First-principles data

With r²SCAN+U+rVV10, we obtain for Ni2Mn3O8 [C2/m] a cell volume per atom of 9.8 Å3/atom.
Calculations on Sr2PbO4 [Pbam] with DD-RSH-CAM with spin-orbit coupling yield a theoretical excess of the smallest direct bandgap over the fundamental bandgap at the DD-RSH-CAM level of 0.24 eV.
With r²SCAN+rVV10, we obtain for a (10-11)-oriented surface of EuGe2-type calcium disilicide [P-3m1, no. 164] a γ_surf of 0.92 J/m^2.
With r²SCANh, we obtain for Ag₄HgGa₃(SO₄)₈ [C2/m, no. 12] a mass density of 4.38 g/cm³ and a signed distance to the hull of all other phases (positive above) of 25 meV/atom.
Calculations on Be2Si2AsP3 [C2] with DD-r²SCANH with spin-orbit coupling yield an Eg^dir − Eg (DD-r2SCANH) of 0.13 eV.
Calculations on Pdᵢ in SrPdTeO₆ [P312, no. 149] with the study of a defect (r²SCAN, against HSE06's band edges) yield a formation energy of the defect with the Fermi level at mid-gap, under growth conditions that favour it of 1.95 eV and an interstitial formation energy at mid-gap (elemental reference) of 1.54 eV.
Calculations on the (011) surface of Hf3MnN [Cmcm] with r²SCAN yield a γ_surf of 2.02 J/m^2.
With DD-r²SCANH with spin-orbit coupling, we obtain for Ti₄SnO₁₀ [P-1, no. 2] a theoretical band gap Eg of 3.81 eV.
Calculations on CaVSiO5 [P21/c] with r²SCAN+U yield an E_form of -3.06 eV/atom.
Calculations on Ag₂HgSiSe₃S [Cm, no. 8] with G0W0 with spin-orbit coupling yield a theoretical band gap Eg of 1.28 eV.
Calculations on Y2CuGe3 [Fmmm] with r²SCAN yield a theoretical band gap Eg of 0.00 eV.
With r²SCAN+rVV10, we obtain for Pt₃Se₄ [R-3m, no. 166] a cell volume per atom of 20.0 Å3/atom.
Calculations on high-temperature clinoenstatite (magnesium metasilicate) with r²SCAN yield an E_form of -3.07 eV/atom. As measured, MgSiO3 (α1) has a formation enthalpy of -1548.9 kJ/mol, or -3.2107 eV/atom (298 K).
Calculations on alpha-GaPO4 [P3121] with G0W0@r²SCAN yield a quasi-particle gap from single-shot GW of 8.32 eV. As measured, GaPO4 (P3121) has a band gap of 7.1 eV.
With r²SCAN, we obtain for interstitial K in Sc2O3 [R-3c] (remark: with one Sc atom pushed out of its site, with the framework broken) a binding energy of a single interstitial K atom of -5.17 eV.
Calculations on Mg₂AsN₃ [Cmc2₁, no. 36] with a search for surface states (r²SCAN) (remark: may differ on a face or cut of like energy) yield a theoretical band gap of the surface at the semilocal level of 2.84 eV.